DFT results

According to LDA, the (001) facet of B27 TiSi (9.9 Å film) has a work function of 4.3 eV.
According to WC, the (110) facet of L10 NiZn (P4/mmm, No. 123) (9.6 Å film) has a work function of 4.4 eV.
At the LDA level, the (100) facet of YScAlN₃ (C2/m, No. 12) (4.8 Å film) shows a work function of 3.5 eV.
At the PBE level, the (111) surface of Al (Fm-3m) (11.7 Å film) shows a work function of 4.1 eV. As measured, the (111) surface of Al (Fm-3m) has a work function of 4.25 eV (fcc, (111) face).